DFT results

Ti₄MoIr₃ in I4/mmm, No. 139, on the lattice of Hf4MoIr3; MS1; DOS within ~0.2 eV of EF: 0.540 states/eV per atom
Na2HgSnS2Te2 in Fmm2; LDA; DOS within ~0.2 eV of EF: 0.099 states/eV per atom
Cu₄Al₃ in C2/m, No. 12; AM05; DOS within ~0.2 eV of EF: 0.271 states/eV per atom
B2 MnPd in Pm-3m, -2% biaxial strain in the (111) plane; HSE06 (remark: not the ground state); DOS within ~0.2 eV of EF: 0.435 states/eV per atom; degree of spin polarisation around EF: -36.98 %; max. atomic spin moment ms: 4.461 Bohr magnetons; energy relative to the unstrained structure: 10.51 meV/atom; mean in-plane stress (negative in compression): -5.162 GPa [measured: unstrained MnPd (CuAuI type, P4/mmm): ordered moment 4.4 μB (for Mn, 298 K, neutron diffraction)]
CoNi₂ in C2/m, No. 12; PBEsol+SOC; DOS within ~0.2 eV of EF: 1.079 states/eV per atom; max. atomic spin moment ms: 1.659 Bohr magnetons; largest magnitude of the atomic orbital moment μL: 0.070 Bohr magnetons
Hf₃Rh in Cmcm, No. 63, on the lattice of Ti3Rh; GGA-PBEsol; DOS within ~0.2 eV of EF: 0.793 states/eV per atom; shear modulus (VRH average): 85.46 GPa; Young's modulus (Voigt–Reuss–Hill average): 234.0 GPa; Poisson's ratio (Hill): 0.369; polycrystalline longitudinal sound velocity: 4.859 km/s; isotropic aggregate VS: 2.212 km/s
Sr₂FeWSe₆ in Fm-3m, No. 225; AM05; DOS within ~0.2 eV of EF: 0.781 states/eV per atom; degree of spin polarisation around EF: -13.48 %; max. atomic spin moment ms: 3.176 Bohr magnetons
CoPd₄Sn₅ in P4/mmm, No. 123; WC; DOS within ~0.2 eV of EF: 0.570 states/eV per atom
ScRh₄In₃ in R-3m, No. 166; r²SCAN; DOS within ~0.2 eV of EF: 0.485 states/eV per atom; shear modulus (VRH average): 59.87 GPa; Young's modulus (Voigt–Reuss–Hill average): 160.6 GPa; C11: 266.5 GPa; C12: 127.8 GPa; C13: 106.6 GPa
MgPd₅Hg₂ in I4/mmm, No. 139; HSE06; DOS within ~0.2 eV of EF: 0.131 states/eV per atom
SrPdPb3 in I4mm; r²SCAN+rVV10+SOC (remark: doubtful); DOS within ~0.2 eV of EF: 0.330 states/eV per atom
B₄N₃Sb in Amm2, No. 38, on the lattice of B4N3As; GGA-PBEsol; DOS within ~0.2 eV of EF: 0.088 states/eV per atom
Sc₄InC₂Pb in P-6m2, No. 187; LDA; DOS within ~0.2 eV of EF: 0.453 states/eV per atom
CrIr₇ in Fm-3m, No. 225, +1.5% biaxial strain in the (111) plane; HSE06; DOS within ~0.2 eV of EF: 0.693 states/eV per atom; degree of spin polarisation around EF: 4.84 %; max. atomic spin moment ms: 3.131 Bohr magnetons; energy relative to the unstrained structure: 14.80 meV/atom; mean in-plane stress (negative in compression): 10.78 GPa
Fe₃TlGe₂ in P6/mmm, No. 191; r²SCAN (remark: not the ground state); DOS within ~0.2 eV of EF: 0.506 states/eV per atom; degree of spin polarisation around EF: -29.46 %; max. atomic spin moment ms: 2.346 Bohr magnetons
Mg5Lu in P4/mmm; rSCAN; DOS within ~0.2 eV of EF: 0.411 states/eV per atom
Cu₂Sn in P6₃/mmc, No. 194; GGA-PBEsol; DOS within ~0.2 eV of EF: 0.298 states/eV per atom
LaLu₃As₄ in Cmmm, No. 65; AM05; DOS within ~0.2 eV of EF: 0.119 states/eV per atom
Ti6ZnSn in P4/mmm, +1.5% biaxial strain in the (001) plane; GGA-PBEsol; DOS within ~0.2 eV of EF: 1.105 states/eV per atom; energy relative to the unstrained structure: 3.269 meV/atom; mean in-plane stress (negative in compression): 2.253 GPa
Ti₃NbC₂N₂ in R-3m, No. 166, at 3 GPa; SOGGA; DOS within ~0.2 eV of EF: 0.352 states/eV per atom
Zr₂InN MAX phase, -0.8% biaxial strain in the (0001) plane; r²SCAN+rVV10; DOS within ~0.2 eV of EF: 0.391 states/eV per atom; energy relative to the unstrained structure: 1.738 meV/atom; mean in-plane stress (negative in compression): -2.081 GPa
Ca₂Ni₂O₅ in P4/mmm, No. 123, +3.6% biaxial strain in the (110) plane; r²SCAN (remark: doubtful); DOS within ~0.2 eV of EF: 0.385 states/eV per atom
Ca2Ir4InGe3 in P-4m2, -1.2% uniaxial strain along [001]; HSE06; DOS within ~0.2 eV of EF: 0.330 states/eV per atom; energy relative to the unstrained structure: 0.478 meV/atom; uniaxial tensile stress (negative in compression): -1.115 GPa
LiS₈ in Cm, No. 8; GGA-PBEsol; DOS within ~0.2 eV of EF: 0.189 states/eV per atom
TiFe3Tl2 in P4/mmm; r²SCAN (remark: doubtful); DOS within ~0.2 eV of EF: 0.525 states/eV per atom; degree of spin polarisation around EF: -32.75 %; max. atomic spin moment ms: 3.088 Bohr magnetons
fcc Cu; GGA-PBEsol; DOS within ~0.2 eV of EF: 0.296 states/eV per atom; mean carrier speed at the Fermi energy: 10.98 10⁵ m/s; shear modulus (VRH average): 58.90 GPa; Young's modulus (Voigt–Reuss–Hill average): 158.0 GPa; C11: 205.9 GPa; C12: 145.9 GPa [measured: shear modulus 48 GPa (bulk), Young's modulus 120 GPa (293 K, soft), C11 169 GPa (cubic, single crystal, 298 K, adiabatic), C12 122 GPa]
BaPdCuGa in R3m, No. 160; optPBE-vdW; DOS within ~0.2 eV of EF: 0.611 states/eV per atom
La₃PbB in Pm-3m, No. 221; GGA-PBEsol; DOS within ~0.2 eV of EF: 0.579 states/eV per atom
Ba₂ZnMg in Imm2, No. 44; LDA; DOS within ~0.2 eV of EF: 0.945 states/eV per atom; mean carrier speed at the Fermi energy: 3.494 10⁵ m/s
La₂Rh₃Ag in R-3m, No. 166; GGA-PBEsol; DOS within ~0.2 eV of EF: 0.627 states/eV per atom; shear modulus (VRH average): 37.53 GPa; Young's modulus (Voigt–Reuss–Hill average): 103.0 GPa; C11: 198.7 GPa; C12: 99.90 GPa; C13: 102.5 GPa
Li₇Au₂ in P-31m, No. 162; rMS-RPBEl; DOS within ~0.2 eV of EF: 0.323 states/eV per atom
Heusler LuNi2Sn in Fm-3m; rSCAN; DOS within ~0.2 eV of EF: 0.609 states/eV per atom; mean carrier speed at the Fermi energy: 4.091 10⁵ m/s